Simulation summary

* ordered Cd₀.₂Mg₀.₈O (I-4m2), biaxially strained by +1.6% in the (001) plane: B3LYP calculated band gap 3.78 eV
* 3R-molybdenum diselenide, biaxially strained by +2% in the (0001) plane: HSE06@PBE calculated band gap 1.10 eV; vs experiment: MoSe2 (R3m): optical gap 1.54 eV (nanostructure, 1 layer, photoluminescence)
* GaN (gallium nitride): GW (G0W0@PBE) calculated band gap 2.83 eV; vs experiment: band gap 3.4 eV (2H)
* SnSi₅C₆ (P3m1), biaxially strained by -0.8% in the (0001) plane: TPSS calculated band gap 0.59 eV